DFT results

crystal; symmetry; case; functional; calculated bandgap energy [eV]; experiment
CaI8Pb3; No. 164; -; HSE06@PBE; 3.30; -
AgCuZn; Imma; -; SCAN; 0.00; -
neodymium(III) nitride; No. 225; -; DFT-r2SCAN; 0.00; -
As4Ga5Sb; No. 160; -; WC; 0.00; -
Ga5InS6; -; 2D slab; HSE06@PBE; 3.26; -
NiO8Cl2; R-3; -; rev-vdW-DF2; 1.42; -
C2SiSn; No. 115; -; HSE06@PBE; 1.88; -
HfO5SeZr; -; 2D slab; HSEsol; 1.63; -
HfSe4Ti; No. 11; (010) face, 7.7 Å slab; DFT-HSE06; 1.58; -
CuPt-ordered AsGa2P; -; -; PBE0@PBE; 2.47; AsGa2P (alloy, F-43m): band gap 2.0 eV (300 K)
Al4GaP5; No. 82; (100) face, 17.4 Å slab; DFT-PBE; 0.94; -
LaMg2O6Ta; No. 148; -; DFT-PBEsol; 4.29; -
N2TaW; No. 187; (11-20) face, 7.3 Å slab; DFT-PBEsol; 0.00; -
Sb2S3; R-3m; sheet, 1 layer; PBE+D3(BJ); 0.75; bulk Sb2S3 (antimonite, Pnma): band gap 1.7 eV
Al3CoNiPt; No. 12; (110) face, 14.6 Å slab; DFT-PBE; 0.00; -
BiLaO3; R3c; -; DFT-r2SCAN; 3.50; -
GeSb2Se4; R3m; sheet, 1 layer; r²SCAN+rVV10; 0.27; -
ZnSnO3; C2/m; -; MS2; 1.71; ZnSnO3 (R-3): band gap 3.7 eV (powder, optical absorption)
S3Se; No. 229; -; AM05; 0.00; -
HfS4Zr; No. 10; -; HSE06@PBE; 1.61; -
HfTa2C3; P-3m1; (10-10) surface, 8.3 Å film; DFT-PBEsol; 0.00; -
InGa2AlP4; Cm; (010) surface, 3.9 Å film; HSE06@PBE; 2.76; -
rutile ZnF2; P42/mnm; -; HSE06@PBE; 6.07; band gap 7.0 eV
BiF4In; No. 4; -; DFT-PBEsol; 3.06; -
Sn2Si9Ge; Fmm2; -; vdW-DF2; 0.33; -
AlGa2InO6; No. 146; -; PW91; 2.44; -
NbO8Sc2Ta; No. 3; -; DFT-r2SCAN; 4.06; -
Cd3SSe2; Imm2; (100) surface, 8.6 Å film; DFT-PBEsol; 1.47; -
α-mercury(II) sulfide; -; -; DFT-HSE06; 1.87; band gap 2.0 eV (red form)
rhombohedral lanthanum aluminium oxide; No. 167; -; DFT-HSE06; 5.31; band gap 5.6 eV (perovskite)
Br3F3Sc2; No. 146; 2D slab, 1 monolayer; PBE0+D3(BJ); 5.21; -
S3SeW2; No. 156; -; DFT (LDA); 0.75; -